Calculated properties

Calculations on Bi$_3$Cd$_4$Cs [P4/mmm] (spin polarization neglected) with DFT (r2SCAN) yield a shear elastic modulus of 9 GPa and an elastic modulus of 25 GPa.
With HSE06+D3, we obtain for LiSbBr4 [P2/m] a ΔH$_f$ of -0.96 eV per atom.
With r²SCAN+rVV10, we obtain for Cr$_2$S$_2$BrCl [Pmm2] an average volume per atom of 21.1 Å^3/atom.
Calculations on Cd$_3$AsAt$_3$ [Pmm2] with r²SCAN+rVV10 yield a D$_{calc}$ of 6.50 g/cc and a ΔE vs. competing phases of 7 meV/atom.
Calculations on silicon arsenide [Amm2] with DFT (r2SCAN) yield a calculated bandgap of 1.58 eV. Experimentally, SiAs (C2/m) has a band gap of 1.45 eV (powder, diffuse reflectance).
With r²SCAN+D4, we obtain for PtBr2 [C2/m] an average volume per atom of 27.6 Å^3/atom.
Calculations on Li$_3$B$_2$O$_4$F [P2$_1$] with hybrid DFT (HSE06) yield a calculated bandgap of 7.28 eV.
With DFT (r2SCAN), we obtain for lithium metaphosphate [C2/c] a net magnetization of 0.00 μ_B/atom.